Computed values

With PET-MAD-S 1.6 (machine-learned potential), we obtain for PtSi in P6<sub>3</sub>mc, hexagonal (remark: doubtful: it relaxed to a cell whose proportions differ from the given one's by over 8%) a relative energy vs. the Pnma polymorph of 310.7 meV per atom.
With revPBE+D3(BJ), we obtain for SrSn<sub>2</sub>As<sub>2</sub> in R-3m, rhombohedral (-1.6% equibiaxial strain in (0001)) (remark: without LO-TO splitting) a highest optical phonon frequency at Γ of 204 cm^-1.
Calculations on rhombohedral B<sub>13</sub>C<sub>2</sub> (under an applied pressure of 8 GPa) with DFT (r2SCAN) yield a theoretical energy gap of 0.00 eV.
Calculations on Ag<sub>5</sub>CuSn<sub>2</sub> in Pmm2, orthorhombic (+3% equibiaxial strain in (001)) with DFT (PBEsol) (remark: doubtful) yield a strain energy per atom of 12.34 meV per atom.
With GW (G0W0@PBE), we obtain for rutile GeO<sub>2</sub> in P4<sub>2</sub>/mnm, tetragonal (under an applied pressure of 12 GPa) a theoretical energy gap of 4.81 eV. When GeO2 (rutile, P42/mnm) at ambient pressure is measured, the band gap is 4.68 eV (10 K, optical absorption).
Calculations on CdMn<sub>5</sub>Se<sub>6</sub> in C2/m, monoclinic with MACE-MPA-0 (machine-learned potential) (remark: not the ground state) yield a lowest zone-centre optic mode frequency (negative when imaginary) of 53.24 cm^-1.
With DFT-LDA, we obtain for a sheet of HfTiSe4 (remark: doubtful) an electron work function of 5.52 eV.
Calculations on Ru4SiGe3 in Pm (at 6 GPa) with DFT (PBEsol) yield a unit-cell parameter a of 5.864 angstrom, a cell parameter along the b axis of 2.961 angstrom, a c lattice constant of 6.365 angstrom, a density of 9.769 g/cm³, a mean nearest-neighbour distance of 2.451 angstrom and a Ru-site bond length averaged over the 10 nearest neighbours of 2.657 angstrom.
Calculations on SnGeTe<sub>2</sub> in C2/m, monoclinic (R-3m-ordered) with DFT (r2SCAN) yield a ΔE vs. C2/m order of -10.07 meV per atom.
With SevenNet-0 (machine-learned potential), we obtain for InAl<sub>4</sub>BN<sub>6</sub> in P3m1, trigonal a C<sub>11</sub> of -8056 GPa, a C<sub>12</sub> of 8495 GPa, a C<sub>13</sub> of 112.3 GPa, a C<sub>33</sub> of 414.4 GPa and a C<sub>44</sub> of -686.4 GPa.
With DFT (PBEsol), we obtain for CoCdB<sub>2</sub> in Amm2, orthorhombic (remark: doubtful) an atomic volume of 10.7 Å3/atom.
Calculations on TaNiAl in Cmmm with DFT (PBEsol) yield a density of 10.45 g/cm³, a mean nearest-neighbour distance of 2.671 angstrom, a unit-cell parameter a of 3.754 angstrom, a cell parameter along the b axis of 11.89 angstrom, a c lattice constant of 3.800 angstrom and a Ni-site bond length averaged over the 12 nearest neighbours of 2.718 angstrom.
With DFT (PBE), we obtain for GeSn2N4 in I-42d (at 4 GPa) a unit-cell parameter a of 7.279 angstrom, a c lattice constant of 6.777 angstrom, a density of 6.771 g/cm³, a mean nearest-neighbour distance of 1.933 angstrom, a shortest Sn nearest-neighbour distance of 2.096 angstrom and a largest Sn–ligand distance in the first coordination shell of 2.136 angstrom.
With DFT (PBEsol), we obtain for a 2D sheet of InSbSTe<sub>2</sub> (remark: doubtful) an electron affinity χ of 5.27 eV.
With DFT (r2SCAN), we obtain for V<sub>2</sub>InSbO<sub>6</sub> in P1, triclinic a net magnetization of 0.00 Bohr magnetons per atom.
Calculations on Zr<sub>3</sub>Sn<sub>3</sub>N<sub>8</sub> in R-3m, rhombohedral with SevenNet-0 (machine-learned potential) yield a lowest zone-centre optic mode frequency (negative when imaginary) of 93.34 cm^-1.
Calculations on Ge<sub>3</sub>Si<sub>3</sub>N<sub>8</sub> in Pm, monoclinic (+1.5% equibiaxial strain in (100)) with HSE06@PBE yield a theoretical min. direct gap of 4.488 eV.
Calculations on Sn<sub>2</sub>PbSi in P-4m2, tetragonal with DFT (PBEsol) yield an atomic volume of 31.8 Å3/atom.
With DFT (PBEsol), we obtain for CdZnSc<sub>4</sub>O<sub>8</sub> in F-43m, cubic a Voigt–Reuss–Hill shear modulus of 64.23 GPa, a Hill-averaged Young's modulus of 169.5 GPa, a C<sub>11</sub> of 218.9 GPa, a C<sub>12</sub> of 125.4 GPa and a C<sub>44</sub> of 79.44 GPa.
With DFT (PBEsol), we obtain for WS<sub>3</sub> in Imma, orthorhombic an atomic volume of 18.8 Å3/atom.
With DFT (PBEsol), we obtain for AsTaO<sub>2</sub>Se<sub>2</sub> in Cmmm, orthorhombic a formation energy of -1.03 eV/atom.
Calculations on MgCdNF in P3m1, trigonal with PET-OMat-S (machine-learned potential) (remark: without LO-TO splitting) yield a highest optical phonon frequency at Γ of 549 cm^-1.
Calculations on Ru<sub>5</sub>Cu<sub>2</sub>Al<sub>7</sub> in P4/mmm, tetragonal (+2.4% equibiaxial strain in (001)) with DFT (r2SCAN) yield an atomic volume of 13.6 Å3/atom.
With DFT (PBE), we obtain for Pd<sub>3</sub>Sn in P-6m2, hexagonal (+1.2% equibiaxial strain in (0001)) a mean Fermi speed of 3.404 10⁵ m/s, a strain energy per atom of 0.982 meV per atom and a mean in-plane stress σ<sub>∥</sub> (positive = tensile) of 0.889 GPa.
With DFT (PBE), we obtain for Ga2S3 in R-3c (+1.2% biaxial strain in the (0001) plane) an ε<sub>zz</sub> (z normal to the (0001) plane) of -0.757 %.
With DFT (r2SCAN), we obtain for KFeF<sub>4</sub> in Cmcm, orthorhombic a net magnetization of 0.00 Bohr magnetons per atom.
Calculations on TiHfCN in P4/mmm (+1.5% biaxial strain in the (001) plane) with DFT (PBE) yield an ε<sub>zz</sub> (z normal to the (001) plane) of -0.638 %.
With DFT (r2SCAN), we obtain for rutile MoO<sub>2</sub> (remark: doubtful) a DOS within ~0.2 eV of E<sub>F</sub> of 0.192 states/eV per atom.
Calculations on 10H-SiC in P3m1 (+3.6% uniaxial strain along [1-100]) with DFT (PBE) yield an effective mass of electrons of 0.43 m_0. Experiment gives unstrained SiC (α, wurtzite, P63mc) an electron mass of 0.6 m_e.
Calculations on TiMo in R-3m with PET-OMat-S (machine-learned potential) yield a relative energy vs. the C2/m polymorph of 99.12 meV per atom.
With DFT (PBE), we obtain for Ti<sub>2</sub>NBr in P-6m2, hexagonal a lowest zone-centre optic mode frequency (negative when imaginary) of 142.9 cm^-1.
With DFT (PBEsol), we obtain for Ga<sub>5</sub>N<sub>2</sub>As<sub>3</sub> in C2, monoclinic (-1% equibiaxial strain in (100)) a theoretical energy gap of 0.27 eV.